DFT results

| compound | symmetry | system | functional | remark | result | experimental value |
|---|---|---|---|---|---|---|
| rhombohedral ScGaN2(10-10) surface | R-3m, no. 166 | 4.5 Å film | sX-LDA | - | computed Eg (direct) 0.488 eV | - |
| Ti8C5 | R-3m | S substituting for C (site 3 of 3), 1 in 10 | PET-MAD-S 1.6 (machine-learned potential) | - | energy of substitution 0.10 eV | - |
| tetragonal Y3Fe4B4C3 | I4/mmm, no. 139 | - | HSE | - | largest atomic spin magnetic moment 2.943 μ_B | - |
| monoclinic Pt5S4 | P21/c, no. 14 | - | PET-MAD-S 1.6 (machine-learned potential) | - | atomic volume 16.9 Å³ per atom | - |
| orthorhombic Ta5B2P | Fmmm, no. 69 | Co atom occupying a Ta lattice site (4-fold site), 1 in 20 | r²SCAN | - | energy of substitution 0.69 eV | - |
| tetragonal V3Mn2Fe(101) surface | P4/mmm, no. 123 | 10.8 Å film | GGA-PBEsol | - | E_surf 3.51 J/m2 | - |
| tetragonal CaMg2Y3(110) surface | P4/mmm, no. 123 | 10.6 Å film | GGA-PBEsol | - | E_surf 0.92 J/m2 | - |
| Pt3Ag2 | R-3m | (0001) surface, 11.7 Å film | GGA-PBEsol | - | workfunction 5.96 eV | - |
| stillwellite-type PbBPO5 | - | neutral interstitial O, 24-atom cell | DD-r2SCANH | - | computed largest Eg near the Fermi energy 6.987 eV; computed ε(lowest unoccupied) − ε(highest occupied) 6.987 eV | - |
| tetragonal CdSe | P42/mnm, no. 136 | - | GGA-PBEsol | - | atomic volume 29.5 Å³ per atom | CdSe (P63mc): volume 28.05 Å³/atom (diffraction) |
| hexagonal YHfCoAs2(11-20) surface | P63mc, no. 186 | 8.0 Å film | HSE | - | ionization energy 3.80 eV | - |
| hexagonal Au2CuSn3 | P6322, no. 182 | - | HSE | - | DOS within ~0.4 eV of EF 0.306 states/eV per atom | - |
| BaCaSb | P4/nmm | neutral Ba-on-Ca antisite, 24-atom cell | GGA-PBEsol | - | DOS within ~0.4 eV of EF 1.158 states/eV per atom | - |
| triclinic Fe2As2TeSe | P-1, no. 2 | - | HSE | - | computed band gap 1.51 eV | - |
| HfV2O7 | Pa-3 | In substituting for V, 1 in 8 | GGA-PBEsol | - | cell spin magnetic moment 2 μ_B; largest atomic spin magnetic moment 0.350 μ_B | - |
| orthorhombic Sc2CoAs(010) surface | Amm2, no. 38 | 10.7 Å film | PBEsol+DMFT | - | max. long-lived d moment (PM state) 0.945 μ_B; largest unscreened (instantaneous) d-shell local moment 1.597 μ_B; quasiparticle mass enhancement 1.792 | - |
| trigonal Pt2PdNi3(11-20) surface | P3m1, no. 156 | 8.0 Å film | GGA-PBEsol | - | DOS within ~0.2 eV of EF 1.729 states/eV per atom; spin polarisation near the Fermi level -60.19 %; largest atomic spin magnetic moment 0.938 μ_B | - |
| trigonal ZrNbCN | P3m1, no. 156 | - | TPSS | - | DOS within ~0.4 eV of EF 0.234 states/eV per atom | - |
| orthorhombic Mo12Ir2PtAl | Pmm2, no. 25 | neutral Ir on the Mo site (next to 3 Ir, 10 Mo and 1 Pt), 32-atom cell, from the pure elements | r²SCAN | - | defect formation energy -0.17 eV | - |
| monoclinic Zn3Mo2O9 | P21/m, no. 11 | Hf atom occupying a Mo lattice site (site 2 of 2), 1 in 4 | r²SCAN | doubtful | cell spin magnetic moment 2 μ_B | - |
| Mg2GaAl2 | P2/m | - | vdW-DF | - | computed band gap 0.00 eV | - |
| monoclinic Ti6C2NO3 | C2/m, no. 12 | neutral vacancy on the Ti sublattice (site 2 of 2), 36-atom cell, from the pure elements | HSE | doubtful: it includes the strain energy of another functional's geometry | defect formation energy 2.29 eV | - |
| Ti3In | Pm-3n | - | MS-PBEl | - | DOS within ~0.4 eV of EF 1.358 states/eV per atom | - |
| NaCuF3 | Pnma | - | LDA | - | largest atomic spin magnetic moment 0.000 μ_B | - |
| LaNi2SbN | Cmcm | - | r²SCAN | - | atomic volume 16.3 Å³ per atom | - |
| Ag2SnGeBr6 | R3 | I substituting for Br (site 1 of 2), 1 in 18 | optB88-vdW | doubtful: it includes the strain energy of another functional's geometry | energy of substitution 0.27 eV | - |
| rhombohedral InGa3AsSb3(11-20) surface | R3m, no. 160 | 8.6 Å film | HSE | - | computed Eg (direct) 1.428 eV | - |
| monoclinic HfSi2 | C2/c, no. 15 | - | r2SCAN+SOC | - | DOS within ~0.4 eV of EF 0.243 states/eV per atom | - |
| monoclinic FeIr2(100) surface | C2/m, no. 12 | 14.0 Å film | HSE | not the ground state | magnetization M 1.36 Bohr magnetons per atom | - |
| rhombohedral PdNi6(11-20) surface | R-3m, no. 166 | 3.8 Å film | LDA | doubtful: it includes the strain energy of another functional's geometry | E_surf 2.93 J/m2 | - |
| tetragonal RuAl2(001) surface | I4/mmm, no. 139 | 12.6 Å film | r²SCAN | - | workfunction 2.91 eV | - |
| tetragonal VPtGa(110) surface | I4mm, no. 107 | 3.9 Å film | r²SCAN | - | E_surf 1.78 J/m2 | - |